First-principles data

formula & symmetry & case & method & remark & result & measured \\
\hline
Ti$_4$Al$_3$ & P6/mmm, No. 191 & - & DFT (LDA) & without LO-TO splitting & ω$_{max}$(Γ) 508 cm-1 & - \\
PbGeSi$_8$ & R3m, No. 160 & - & PET-MAD-S 1.6 (machine-learned potential) & - & cell volume per atom 22.2 Å³ per atom & - \\
MoRu$_5$Si$_4$ & P4/mmm, No. 123 & - & PET-MAD-S 1.6 (machine-learned potential) & - & cell volume per atom 12.8 Å³ per atom & - \\
BaPbF$_4$ & P4/mmm, No. 123 & - & SevenNet-l3i5 (machine-learned potential) & - & cell volume per atom 19.3 Å³ per atom & - \\
PbSnSSe & P2/m, No. 10 & -0.5% uniaxial strain along [100] & GAM & - & lowest Γ-point phonon frequency excluding acoustic modes (imaginary reported as negative) -101.4 cm-1 & - \\
InFeF$_6$ & P-1, No. 2 & -1.5% uniaxial strain along [11-20], other dimensions held & PBEsol+DMFT & - & largest lasting magnetic moment of any d shell in the paramagnetic regime 4.804 μ_B; max. d-shell μ$_{inst}$ 4.822 μ_B & - \\
CuGaSe$_2$ (CGSe) & P6$_3$/mmc, No. 194 & - & DFT-PBEsol & - & cell volume per atom 22.4 Å³ per atom & CuGaSe2 (I-42d): volume 21.76 Å³/atom (293 K, diffraction) \\
Ti2N2O & Cmc21 & - & HSE06+BSE & - & BSE refractive index at 589 nm 2.625 & - \\
wurtzite zinc monoselenide & P6$_3$mc, No. 186 & at 4 GPa & PET-OMAD-S (machine-learned potential) & - & cell volume per atom 21.2 Å³ per atom & ZnSe (P63mc) at ambient pressure: volume 22.39 Å³/atom (diffraction) \\
NiRhAl$_2$ & P3m1, No. 156 & - & DFT-HSE06 & - & C$_{13}$ 88.77 GPa; C$_{33}$ 315.3 GPa; C$_{44}$ 48.34 GPa; polycrystalline Poisson's ratio ν (Hill average) 0.315; longitudinal acoustic velocity (polycrystalline average) 5.817 km s⁻¹; transverse elastic wave velocity in the polycrystal 3.025 km s⁻¹ & - \\
Zr3Co2In3 & P-62m & - & DFT-r2SCAN & - & ΔE$_f$ -0.37 eV per atom & - \\
Hf2ZrIn9 & Fmmm & - & DFT-r2SCAN & - & average nearest-neighbor distance around Hf (CN = 12) 3.165 Å & - \\
AgIn$_2$PS$_2$ & I-4m2, No. 119 & - & DFT-r2SCAN & - & reciprocal of the direction-averaged inverse hole effective mass 0.258 mₑ & - \\
In3Ga2N5 & Imm2 & - & DFT-HSE06 & - & calculated E$_g$^dir 1.170 eV & - \\
Mg4ZnS4Te & I-4 & - & DFT-PBEsol & - & conduction-band effective mass 0.21 mₑ & - \\
FeCu$_2$Ga$_4$ & I4/mmm, No. 139 & -3% biaxial strain in the (100) plane, other dimensions held & DFT-r2SCAN & - & mean density of states in a window of roughly ±0.2 eV centred on E$_F$ 0.446 states/eV per atom; elastic strain energy 26.27 meV atom⁻¹; mean in-plane stress σ$_∥$ (positive = tensile) -10.96 GPa & - \\
MgAg$_2$GeSe$_4$ & I-42m, No. 121 & on the lattice of MgAg2SnSe4 & MACE-MPA-0 (machine-learned potential) & - & lowest Γ-point phonon frequency excluding acoustic modes (imaginary reported as negative) 39.78 cm-1 & - \\
BaSiN2 & I-42d & +2.4% biaxial strain in the (110) plane & DFT-PBEsol & - & elastic strain energy 6.895 meV atom⁻¹; mean in-plane stress σ$_∥$ (positive = tensile) 3.172 GPa & - \\
TiPtHg & P4/nmm & - & vdW-DF2 & doubtful: it relaxed to a cell whose proportions differ from the given one's by over 8% & ΔE$_f$ -0.42 eV per atom & - \\
CaCdZnS3 & Cm & - & DFT-PBEsol & - & transverse elastic wave velocity in the polycrystal 1.776 km s⁻¹; Debye temperature from elastic constants 206.8 K & - \\
CaCdH2O2F2 & Pm & - & SevenNet-0 (machine-learned potential) & - & cell volume per atom 12.4 Å³ per atom & - \\
TaW3Ru2 & Cmm2 & - & DFT-PBEsol & without LO-TO splitting & ω$_{max}$(Γ) 215 cm-1 & - \\
Ba$_2$GaO$_3$Br & P4/nmm, No. 129 & - & MACE-MPA-0+D3(BJ) (machine-learned potential) & - & C$_{44}$ 24.02 GPa; polycrystalline Poisson's ratio ν (Hill average) 0.237; longitudinal acoustic velocity (polycrystalline average) 3.701 km s⁻¹; transverse elastic wave velocity in the polycrystal 2.172 km s⁻¹; Debye temperature from elastic constants 269.1 K & - \\
Mg$_2$GeO$_4$ (magnesium orthogermanate) & Imma, No. 74 & -1% uniaxial strain along [001] & DFT-PBEsol & - & cell volume per atom 10.3 Å³ per atom & unstrained Mg2GeO4 (Fd-3m): volume 10.01 Å³/atom (diffraction) \\